crystal & space group & theory & remark & result & experiment \\
\hline
B33 PdZr & - & PBE+D3 & - & a-axis lattice constant 3.209 Å; b-axis lattice constant 10.330 Å; lattice constant c 4.446 Å & - \\
triclinic InTlP$_2$Se$_6$ & #2 & B3LYP & it relaxed far from the starting structure & a-axis lattice constant 6.695 Å; b-axis lattice constant 8.798 Å; lattice constant c 13.134 Å; unit-cell parameter α 107.86 deg; interaxial angle β 98.71 deg; unit cell angle ∠(a, b) 98.73 deg & - \\
α-tin & - & SCAN & - & a-axis lattice constant 6.544 Å & a = 6.491 Å (cubic (FCC lattice)) \\
body-centered cubic tungsten & - & AM05 & - & a-axis lattice constant 3.147 Å & a = 3.165 Å (powder, X-ray diffraction standard value) \\
langasite-type CTGS & - & vdW-DF2 & - & a-axis lattice constant 8.317 Å; lattice constant c 5.075 Å & a = 8.11, c = 4.983 Å (single crystal, single-crystal X-ray diffraction) \\
Ba3P3O10Cl & Pca21 & optB88-vdW & - & a-axis lattice constant 14.247 Å; b-axis lattice constant 5.595 Å; lattice constant c 14.214 Å & a = 14.277, b = 5.597, c = 14.159 Å (293 K, diffraction, on the paper's own axes) \\
tetragonal Hf$_3$Ge$_2$ & #127 & rev-vdW-DF2 & - & a-axis lattice constant 7.118 Å; lattice constant c 3.674 Å & a = 7.06, c = 3.72 Å (U3Si2 type) \\
monoclinic Mg$_7$Si$_4$O$_{16}$H$_2$ & #5 & PBEsol & - & a-axis lattice constant 10.222 Å; b-axis lattice constant 11.621 Å; lattice constant c 5.677 Å; interaxial angle β 126.56 deg & - \\
tetragonal zinc tantalate (ZnTa$_2$O$_6$) & #136 & BLYP & - & a-axis lattice constant 4.838 Å; lattice constant c 9.336 Å & - \\
CsGeI3 & R3m & r2SCAN+D4 & - & a-axis lattice constant 8.386 Å; lattice constant c 10.688 Å & a = 8.358, c = 10.61 Å (293 K, diffraction) \\
tetragonal vanadyl molybdate (VMoO$_5$) & #85 & optB88-vdW & - & a-axis lattice constant 6.610 Å; lattice constant c 4.318 Å & a = 6.608 Å \\
ZnTe & F-43m & optB86b-vdW & - & a-axis lattice constant 6.130 Å & a = 6.102 Å (300 K) \\
Na3Sn2ClF6 & R-3c & PBEsol & - & a-axis lattice constant 5.716 Å; lattice constant c 43.023 Å & a = 5.741, c = 43.503 Å (296 K, X-ray diffraction) \\
Cu3CdTi4O12 & Im-3 & RPBE & - & a-axis lattice constant 7.519 Å & a = 7.384 Å (ceramic) \\
Ni2ZrSn & Fm-3m & r2SCANh & - & a-axis lattice constant 6.248 Å & a = 6.276 Å (diffraction) \\
tetragonal AgHf & #129 & PBE+D3 & - & a-axis lattice constant 3.404 Å; lattice constant c 6.564 Å & - \\
chalcopyrite copper gallium diselenide & #122 & MS2 & - & a-axis lattice constant 5.592 Å; lattice constant c 11.088 Å & a = 5.607, c = 10.99 Å \\
beta′-AlTiNi$_2$ & - & r2SCAN & - & a-axis lattice constant 5.858 Å & a = 5.85 Å (L2_1 (Heusler)) \\
hexagonal Hg$_3$AsS$_4$Br & #186 & optB86b-vdW & - & a-axis lattice constant 7.516 Å; lattice constant c 9.261 Å & a = 7.437, c = 9.347 Å (single crystal, 293 K, single-crystal X-ray diffraction) \\
3C-SiC & F-43m & BEEF-vdW & - & a-axis lattice constant 4.372 Å & a = 4.36 Å (3C, 298 K) \\
monoclinic tin selenohypodiphosphate (Sn$_2$P$_2$Se$_6$) & #14 & B3LYP & it relaxed far from the starting structure & a-axis lattice constant 7.080 Å; b-axis lattice constant 8.421 Å; lattice constant c 12.487 Å; interaxial angle β 124.13 deg & a = 6.808, b = 7.682, c = 11.667 Å (single crystal, 293 K, single-crystal X-ray diffraction, on the paper's own axes) \\
orthorhombic lanthanum ferrite & #62 & r2SCAN & - & a-axis lattice constant 5.577 Å; b-axis lattice constant 7.851 Å; lattice constant c 5.546 Å & a = 5.56, b = 7.85, c = 5.56 Å (orthorhombic perovskite, 300 K, Pnma setting, neutron powder diffraction, on the paper's own axes) \\
Au & Fm-3m & revPBE & - & a-axis lattice constant 4.187 Å & a = 4.08 Å (fcc) \\
FeB-type lanthanum monosilicide & #62 & optB88-vdW & - & a-axis lattice constant 8.480 Å; b-axis lattice constant 4.011 Å; lattice constant c 6.043 Å & a = 8.392, b = 3.999, c = 6.062 Å (X-ray diffraction, on the paper's own axes) \\
C15 Ir$_2$Y & #227 & r2SCAN0 & - & a-axis lattice constant 7.495 Å & a = 7.5 Å (diffraction) \\
rutile magnesium fluoride & - & r2SCAN+D4 & - & a-axis lattice constant 4.611 Å; lattice constant c 3.041 Å & a = 4.621, c = 3.05 Å (sellaite, rutile type, 291 K, X-ray diffraction) \\
tetragonal MoNa$_3$O$_4$Cl & #129 & PBE+U & - & a-axis lattice constant 7.591 Å; lattice constant c 5.404 Å & a = 7.494, c = 5.341 Å (296 K, diffraction) \\
gray arsenic & - & r2SCAN & it relaxed far from the starting structure & a-axis lattice constant 3.588 Å; lattice constant c 15.311 Å & a = 3.76, c = 10.55 Å (α (A7), hexagonal axes) \\
orthorhombic europium manganite & - & vdW-DF2 & - & a-axis lattice constant 5.577 Å; b-axis lattice constant 7.839 Å; lattice constant c 5.531 Å & a = 5.866, b = 7.448, c = 5.34 Å (diffraction, on the paper's own axes) \\
B1 niobium carbide & - & r2SCAN & - & a-axis lattice constant 4.481 Å & a = 4.469 Å (NaCl type, 293 K) \\
aragonite-type strontium carbonate & - & vdW-DF-cx & - & a-axis lattice constant 5.945 Å; b-axis lattice constant 5.118 Å; lattice constant c 8.404 Å & a = 6.027, b = 5.107, c = 8.414 Å (diffraction, on the paper's own axes) \\
B2 ruthenium aluminide & - & LDA & - & a-axis lattice constant 2.954 Å & a = 2.992 Å (diffraction) \\